| formula | symmetry | system | functional | remark | result | experimental value |
|---|---|---|---|---|---|---|
| Ni<sub>2</sub>GeSi | No. 4 | - | RPBE | - | electronic density of states near the Fermi level (within about 0.2 eV) 0.352 states/eV per atom | - |
| alpha-quartz silicon dioxide | - | (0001)-oriented surface, thickness t = 9.1 Å | PBEsol | - | EA 4.66 eV | SiO2 (phase not stated): electron affinity 0.9 eV |
| BiSb<sub>3</sub>SeTe<sub>5</sub> | No. 8 | Sb<sub>i</sub>[0] center, 30-site supercell, all Δμ = 0 relative to the elemental phases | PBE | doubtful: it includes the strain energy of another functional's geometry | formation energy E<sub>f</sub> 2.50 eV | - |
| Sb2SeSTe | P2/m | - | PBE+D3(BJ) | - | calculated widest DOS gap near the Fermi level E<sub>F</sub> 0.382 eV; calculated HOMO-LUMO gap 0.382 eV | - |
| HfTi<sub>3</sub>O<sub>8</sub> | No. 8 | V<sub>O</sub>[0] center (site 1 of 8), 36-site supercell, all Δμ = 0 relative to the elemental phases | SevenNet-0 (machine-learned potential) | - | formation energy E<sub>f</sub> 4.35 eV | - |
| AuIn<sub>2</sub>Sn<sub>2</sub> | No. 12 | - | PET-OMAD-S (machine-learned potential) | - | mean atomic volume 23.9 Å3/atom | - |
| tricobalt tetroxide | No. 141 | V<sub>Co</sub>[0] center (6-fold site), 28 atoms/cell | PW91 | doubtful: the moment doesn't fit the electron count, so bands are partly filled on this k-mesh | net magnetic moment of the simulation cell (spin only) 12.61 μB; largest on-site spin moment 2.345 μB | - |
| V<sub>3</sub>AsP<sub>2</sub> | No. 63 | - | PBEsol | - | mean atomic volume 13.6 Å3/atom | - |
| MgZn3O4 | Amm2 | (010) surface, 11.9 Å film | WC | doubtful: it includes the strain energy of another functional's geometry | surface energy 2.91 J m⁻² | - |
| β-Ag2Te | P21/c | (010) surface, 4.4 Å film | PBEsol | - | valence band maximum below the vacuum level 4.24 eV | - |
| ZrTiNbN3 | Imm2 | (010) surface, 6.6 Å film | PBE | - | avg. NN distance r<sub>NN</sub> 2.127 Å; geometric slab thickness excluding atomic radii 4.633 Å; shortest nearest-neighbor distance 2.021 Å | - |
| CoNiSi<sub>4</sub> | No. 166 | Co<sub>i</sub>[0] center, 24 atoms/cell | SCAN | - | electronic density of states near the Fermi level (within about 0.4 eV) 0.188 states/eV per atom | - |
| cementite-type Pd<sub>3</sub>P | - | - | PBEsol | - | mean atomic volume 14.3 Å3/atom | volume 14.35 Å³/atom (diffraction) |
| rock salt manganese(II) sulfide | - | - | PBE | not the ground state | electronic density of states near the Fermi level (within about 0.2 eV) 0.497 states/eV per atom; ⟨v<sub>F</sub>⟩ 5.458 10⁵ m/s; spin polarization around the Fermi energy -0.57 %; largest on-site spin moment 4.057 μB | ordered moment 5 μB (α, for Mn, low temperature, neutron diffraction) |
| V2CB | P4/mmm | (110) surface, 6.3 Å film | LDA | doubtful: it includes the strain energy of another functional's geometry | surface energy 1.90 J m⁻² | - |
| Sc3InGa2N6 | Cm | - | r2SCAN | - | heat of formation -1.09 eV per atom | - |